compound & symmetry & system & method & calculated lowest direct band-gap energy E_dir [eV] & lab value \\
\hline
tetragonal perovskite barium metatitanate & - & -3% equibiaxial strain in (100) & GW (G0W0 from LDA) & 3.523 & unstrained BaTiO3 (tetragonal, P4mm): smallest direct gap 3.13 eV (single crystal, 298 K, from k^2 extrapolation, optical absorption edge) \\
β-TaNO & P21/c & - & HSE06@PBE & 3.530 & smallest direct gap 2.67 eV (powder, optical) \\
orthorhombic ordered Hf₀.₅Zr₀.₂₅Ti₀.₂₅O₂ & #65 & -2.4% equibiaxial strain in (010) & HSEsol & 4.418 & - \\
rutile tin(IV) oxide & - & - & DFT (PBE) & 0.975 & band gap 3.5 eV (approximate) \\
SiWO5 & Pm & - & HSE06 hybrid DFT & 4.058 & - \\
rhombohedral AlB₅N₆ & #146 & - & HSE06@PBE & 7.046 & - \\
B2 caesium chloride & - & - & GW (G0W0 from PBE) & 7.482 & band gap 8.3 eV \\
In4Al4As7Sb & Pm & -0.5% biaxial strain in the (001) plane & mBJ & 1.076 & - \\
SrPbTi2O6 & P4/mmm & - & vdW-DF-cx & 2.003 & - \\
monoclinic ordered W₀.₇₅Mo₀.₂₅S₀.₅Se₁.₅ & #6 & -1.5% uniaxial strain parallel to [010] & GFN1-xTB (tight binding) & 1.444 & - \\
hexagonal K₆ZnTe₄ & #186 & -2% equibiaxial strain in (0001) & HSE06@PBE & 2.428 & - \\
trigonal Cu₆In₃Al₂GaO₁₂ & #162 & +1% equibiaxial strain in (0001) & DFT (PBE) & 0.619 & - \\